Compound & Symmetry & System & Functional & Remark & Calculated bandgap [eV] & experiment \\
\hline
CdTe & P63mc & - & HSE06@PBE & - & 1.52 & CdTe (β, F-43m): band gap 1.44 eV (300 K) \\
MgGeO3 & C2/m & on the lattice of MgSiO3 & PBE0 & - & 5.67 & unstrained MgGeO3 (Pbca): optical gap 5.68 eV (polycrystal, 295 K, diffuse reflectance) \\
Hf2SSe3 & P3m1 & -1% biaxial strain in the (0001) plane & PBE+D3(BJ) & doubtful: the gap is so narrow that the bands may be crossed or inverted & 0.13 & unstrained Hf2SSe3 (alloy, P-3m1): band gap 1.35 eV (300 K, optical absorption edge) \\
Ba2Ag2PBi & P-6m2 & (11-20)-plane biaxial strain: -1.5% & DFT (PBEsol) & - & 0.00 & - \\